First-principles data

AM05 gives PdFe2Te4 (space group No. 12) (moments aligned in the same direction) a volume of 20 Å³/atom.

PBEsol predicts that Mg3CrO6 (space group No. 146) has a volume of 10 Å³/atom.

PBEsol predicts that wurtzite CdS (space group P63mc) has a volume of 25 Å³/atom. As measured, CdS (P63mc) has a volume of 25.12 Å³/atom (diffraction).

PBEsol predicts that Zr6GeSb (space group Pm-3) has a volume of 21 Å³/atom.

PET-MAD-S 1.6+D3(BJ) (machine-learned potential) gives Fr2HfH6 (space group No. 164) a volume of 21 Å³/atom.

HSE06 gives KCN5O2 (space group No. 9) (-1.5% equibiaxial strain in (001)) a volume of 14 Å³/atom.

PET-OMat-S (machine-learned potential) predicts that SrRuCuZn (space group R3m) has a volume of 21 Å³/atom.

rVV10 predicts that C4H6N2S4 (space group P-1) (at 1 GPa) has a volume of 12 Å³/atom.

r2SCAN predicts that Ni7Zn3 (space group C2/m) (no spin) has a volume of 11 Å³/atom.

PBEsol predicts that Ba2CaNbS6 (space group No. 12) has a volume of 25 Å³/atom.

N12 predicts that NbRhAu (space group No. 107) has a volume of 16 Å³/atom.

PBEsol gives vacancy-ordered double perovskite Rb2TeCl6 (space group Fm-3m) a volume of 29 Å³/atom. When it is measured, the volume is 29.66 Å³/atom (diffraction).

MACE-MPA-0 (machine-learned potential) gives CrNi2Ga (space group No. 123) a volume of 12 Å³/atom.

MS-PBEl gives AuLi2 (space group No. 71) a volume of 15 Å³/atom.

MACE-MPA-0 (machine-learned potential) gives Nb2MnFeIr2Al2 (space group No. 115) (+1.5% equibiaxial strain in (001)) a volume of 14 Å³/atom.

r2SCAN gives Sn3GeSi2 (space group No. 21) a volume of 28 Å³/atom.

PBEsol predicts that Mn2Pd4InSb (space group R-3m) has a volume of 16 Å³/atom.

PBEsol predicts that La2FeAlSe6 (space group No. 225) has a volume of 22 Å³/atom.

vdW-DF-C09 gives TiPt2S3Se3 (space group No. 156) a volume of 20 Å³/atom.

PBEsol predicts that Nb5Al2C2N (space group No. 166) has a volume of 13 Å³/atom.

LDA gives Hf3In2 (space group No. 166) (under 0.5 GPa) a volume of 20 Å³/atom.

r2SCAN+D3(BJ) predicts that silane (space group No. 217) (remark: doubtful: two programs disagree under rev-vdW-DF2) has a volume of 13 Å³/atom.

PBEsol gives Eu2PBr (space group No. 166) a volume of 27 Å³/atom. Measurements on it find a volume of 30.39 Å³/atom (diffraction).

PBEsol predicts that ordered HgS0.25Se0.5Te0.25 (space group No. 160) (-1.5% equibiaxial strain in (10-10)) has a volume of 29 Å³/atom.

r2SCAN+D3(BJ)-ATM gives C2H6Cd (space group P21/c) a volume of 10 Å³/atom. In the lab, it shows a volume of 11.16 Å³/atom (150 K, diffraction).

SevenNet-0 (machine-learned potential) predicts that PtIrGeSi (space group Pm) has a volume of 16 Å³/atom.

HSE06 predicts that RuCo2NiPtAl5 (space group No. 38) has a volume of 12 Å³/atom.

PBEsol gives Cu2TiS2Te (space group No. 44) a volume of 20 Å³/atom.

GFN1-xTB (tight binding) predicts that Ti3NbC2N2 (space group No. 160) (-3% uniaxial deformation along [11-20]) has a volume of 9 Å³/atom.

HSE06 gives MgPdPtGe2 (space group No. 119) a volume of 18 Å³/atom.

PBEsol predicts that V4Pd4AgAu3 (space group C2) (-1% biaxial strain in the (001) plane) has a volume of 14 Å³/atom.

rev-vdW-DF2 predicts that Hf2ZrSe4Te2 (space group No. 8) has a volume of 27 Å³/atom.